Experiment gives ZnTe (F-43m) a highest zone-centre phonon of 176.8 cm⁻¹ (inelastic neutron scattering at room temperature). According to PBE+D3, ZnTe in F-43m (remark: without LO-TO splitting) has a highest optical phonon frequency at Γ of 182 1/cm.

Measurements on CuInO2 (R-3m) find a highest zone-centre phonon of 678 cm⁻¹ (3-layer polytype, powder, Raman). According to PBE+D3, 3R-copper indium oxide (remark: without LO-TO splitting) has a highest optical phonon frequency at Γ of 644 1/cm.

When Mg(OH)2 (P-3m1) is measured, the highest zone-centre phonon is 3698 cm⁻¹ (brucite, A2u O-H stretch, IR-active). According to RPBE, brucite MDH in P-3m1 (remark: it relaxed far from the starting structure; without LO-TO splitting) has a highest optical phonon frequency at Γ of 3792 1/cm.

Experimentally, CuCrO2 (R-3m) has a highest zone-centre phonon of 702.7 cm⁻¹ (3-layer polytype, powder, Raman). According to RPBE, delafossite copper(I) chromite (remark: without LO-TO splitting) has a highest optical phonon frequency at Γ of 628 1/cm.

Experimentally, TiO2 (I41/amd) has a highest zone-centre phonon of 639 cm⁻¹ (anatase, powder, Raman). At the rVV10 level, anatase TiO2 in I41/amd (remark: without LO-TO splitting) shows a highest optical phonon frequency at Γ of 609 1/cm.

Experimentally, InN (F-43m) has a highest zone-centre phonon of 457 cm⁻¹ (film, Raman scattering). According to PET-OMat, harmonic, on a structure that the potential relaxed and DFT didn't, wurtzite indium mononitride (remark: without LO-TO splitting) has a highest optical phonon frequency at Γ of 537 1/cm.

According to SCAN, beryllium (Be) in P63/mmc (remark: without LO-TO splitting) has a highest optical phonon frequency at Γ of 692 1/cm.

Experiment gives AgAuTe4 (P2/c) a highest zone-centre phonon of 158 cm⁻¹ (300 K, polarized Raman). At the SCAN level, sylvanite AgAuTe4 (remark: without LO-TO splitting) shows a highest optical phonon frequency at Γ of 176 1/cm.

In experiments on CuFeO2 (R-3m), the highest zone-centre phonon is 692 cm⁻¹ (delafossite 3R rhombohedral, single crystal, 300 K, polarized micro-Raman). According to PET-OMat, harmonic, on a structure that the potential relaxed and DFT didn't, rhombohedral copper(I) ferrite (remark: without LO-TO splitting) has a highest optical phonon frequency at Γ of 648 1/cm.

Experiment gives C (Fd-3m) a highest zone-centre phonon of 1332 cm⁻¹ (diamond, single crystal, T2g, Raman). At the DFT-HSE06 level, diamond (carbon) (remark: without LO-TO splitting) shows a highest optical phonon frequency at Γ of 1372 1/cm.

Experiment gives InP (F-43m) a highest zone-centre phonon of 305 cm⁻¹ (zinc blende, single crystal, 300 K, Raman scattering). According to BLYP, zinc blende indium monophosphide (remark: without LO-TO splitting) has a highest optical phonon frequency at Γ of 267 1/cm.

At the PBE+D3 level, manganese bismuth telluride (Bi2MnTe4) in R-3m (remark: D3 may have made this false; without LO-TO splitting) shows a highest optical phonon frequency at Γ of 151 1/cm.

According to vdW-DF2, KEuGeS4 in P21 (remark: without LO-TO splitting) has a highest optical phonon frequency at Γ of 355 1/cm.

At the RPBE level, rubidium chlorate (RbClO3) in R3m (remark: it relaxed far from the starting structure; without LO-TO splitting) shows a highest optical phonon frequency at Γ of 896 1/cm.

At the MS2 level, olivine-type lithium nickel phosphate (remark: without LO-TO splitting) shows a highest optical phonon frequency at Γ of 1127 1/cm.

At the PBE0 level, bismuthinite (bismuth sulphide) (remark: without LO-TO splitting) shows a highest optical phonon frequency at Γ of 317 1/cm.

Measurements on CoO (Fm-3m) find a highest zone-centre phonon of 336 cm⁻¹ (at room temperature, by infrared reflectivity, on a single crystal). According to optB88-vdW, cubic cobaltous oxide in Fm-3m (remark: without LO-TO splitting) has a highest optical phonon frequency at Γ of 372 1/cm.

Measurements on Sr2TiO4 (I4/mmm) find a highest zone-centre phonon of 578 cm⁻¹ (powder, Raman). According to optB86b-vdW, Ruddlesden-Popper distrontium titanate in I4/mmm (remark: without LO-TO splitting) has a highest optical phonon frequency at Γ of 551 1/cm.

Experiment gives MnS (rock salt, Fm-3m) a highest zone-centre phonon of 185 cm⁻¹ (infrared reflectance). At the PBE0 level, beta-MnS in F-43m (remark: without LO-TO splitting) shows a highest optical phonon frequency at Γ of 279 1/cm.

In the lab, Co3O4 (Fd-3m) shows a highest zone-centre phonon of 688 cm⁻¹ (cubic spinel, powder, Raman spectroscopy). At the PBE+U level, Co3O4 in Fd-3m (remark: without LO-TO splitting) shows a highest optical phonon frequency at Γ of 675 1/cm.

According to r2SCAN+D3, Cu2SnS3 in Cc (remark: without LO-TO splitting) has a highest optical phonon frequency at Γ of 363 1/cm.

In the lab, CoSb3 (Im-3) shows a highest zone-centre phonon of 275 cm⁻¹ (infrared reflectivity). At the r2SCAN+D3 level, cobalt triantimonide (CoSb3) in Im-3 (remark: without LO-TO splitting) shows a highest optical phonon frequency at Γ of 277 1/cm.

When MnWO4 (P2/c) is measured, the highest zone-centre phonon is 885 cm⁻¹ (wolframite, highest Raman-active mode (Ag); infrared modes not listed, Raman spectroscopy). At the BLYP level, MnWO4 in P2/c (remark: without LO-TO splitting) shows a highest optical phonon frequency at Γ of 777 1/cm.

In experiments on TlI (Pm-3m), the zone-centre TO phonon is 52 cm⁻¹ (CsCl type). At the rVV10 level, CsCl-type TlI in Pm-3m (remark: without LO-TO splitting) shows a highest optical phonon frequency at Γ of 36 1/cm.